First-principles data

Pb2Ge2TeSe3 [Cm, monoclinic] by LDA => incompressibility 47 GPa
NaK4Cl5 [R-3m, rhombohedral], (11-20)-oriented surface, 8.8 Å film by PBE => ionization energy 5.91 eV
Pd2Au3CuSbSi3 [Pm] by PBEsol => computed bandgap energy 0.00 eV
GaIn3As2Sb2 [Pm, monoclinic] by PBEsol => unit-cell parameter a 6.220 Å, lattice constant b 5.603 Å, unit cell dimension c 6.223 Å
Ni2Co2AsP3 [Pmm2, orthorhombic] by PBE (remark: doubtful: the cell and its end members may not have kept one structure) => formation energy referenced to the Pmma phases of CoNiAs2 and CoNiP2 10.31 meV/atom
PdSn [Pnma], (001) surface, 6.3 Å film by PBE (remark: doubtful: it includes the strain energy of another functional's geometry) => surface energy σ 0.91 J m-2
Al3CuNiPt [I4/mmm, tetragonal], neutral Al on the Cu site, 24-atom cell by PBEsol => density of states N(E) averaged over approximately E_F ± 0.4 eV 0.253 states/eV per atom
Pt4Te3SSe4, 2D sheet by PBEsol (remark: doubtful) => EA 4.01 eV
bcc Fe [Im-3m] by PBE => density of states N(E) averaged over approximately E_F ± 0.2 eV 0.961 states/eV per atom, average electron speed at the Fermi level 3.951 10⁵ m/s, spin polarisation in the vicinity of the Fermi level 47.38 %, largest atomic spin magnetic moment 2.236 μB [measured: ordered moment = 2.2 μB (for Fe, neutron scattering)]
MnCdS2 [Pmn21, orthorhombic], (100)-oriented surface, 4.1 Å film by PBEsol => largest atomic spin magnetic moment 4.223 μB
SnSiC2 [P-4m2], N substituting for C, 12.5% N by PBEsol => unit-cell parameter a 3.284 Å, unit cell dimension c 4.755 Å, average of the 4 shortest interatomic distances from the doping site 2.063 Å, volume change per atom -0.491 %
Hf3N4 [Fd-3m], neutral N vacancy, 28-atom cell by r2SCAN (remark: doubtful) => computed maximum bandgap in the neighbourhood of the Fermi energy 0.581 eV [measured: undoped Hf3N4 (I-43d): band gap = 1.8 eV (at an unstated temperature, by x-ray absorption and emission)]
Sn4S4Te3Se [P3m1, trigonal], 2D sheet, 1 layer by PBEsol+D3 (remark: doubtful) => vacuum work function 4.96 eV
ZnReTaSc [F-43m, cubic] by PBEsol => unit-cell parameter a 6.390 Å
cubic aluminium phosphide by PBEsol => hole eff. mass (directional harmonic avg.) 0.340 m_0, G_VRH 45.83 GPa, VRH Young's modulus 117.0 GPa, C11 128.2 GPa, C12 66.44 GPa, C44 59.72 GPa
Sn3GeSi4C8 [R3m, rhombohedral] by PET-OMat-S (machine-learned potential) => G_VRH 123.4 GPa, VRH Young's modulus 295.1 GPa, C11 342.1 GPa, C12 78.10 GPa, C13 58.23 GPa, C33 383.3 GPa
BiSbTe3, Cl substituting for Te (next to 2 Bi and 1 Sb) in a sheet, 1 in 12 by SCAN (remark: doubtful) => vacuum work function 4.66 eV
NiO (nickel(II) oxide) [R-3m, rhombohedral] by HSE06 (remark: doubtful: the step to a band edge, which was taken from another method's bands, may not hold here) => computed maximum bandgap in the neighbourhood of the Fermi energy 4.514 eV, computed electronic gap between occupied and empty levels 4.514 eV [measured: band gap = 4.0 eV (powder, O K-edge x-ray emission and absorption)]
Cu5Pt [C2/m, monoclinic], (100)-oriented surface, 15.7 Å film by AM05 => density of states N(E) averaged over approximately E_F ± 0.2 eV 0.337 states/eV per atom
CsLiSO4 [P63], neutral O vacancy (5-fold site), 28-atom cell by PBE => mean outward displacement of first-shell atoms from the defect site -0.148 Å, maximum host-atom displacement 0.291 Å
NaCsCl2 [R-3m, rhombohedral], (11-20)-oriented surface, 6.7 Å film by HSE06@PBE => computed direct band gap 5.218 eV
WMoSe4 [P-6m2, hexagonal], As substituting for Se (next to 3 W), 1 in 16 by PBE+D3(BJ) => substitutional energy 1.49 eV
NbTaAs2 [Imm2, orthorhombic], Zr substituting for Nb, 11.1% Zr by r2SCAN => computed electronic gap between occupied and empty levels 0.000 eV
WNiSrBaO6 [F-43m, cubic] by PBEsol+U => largest atomic spin magnetic moment 1.721 μB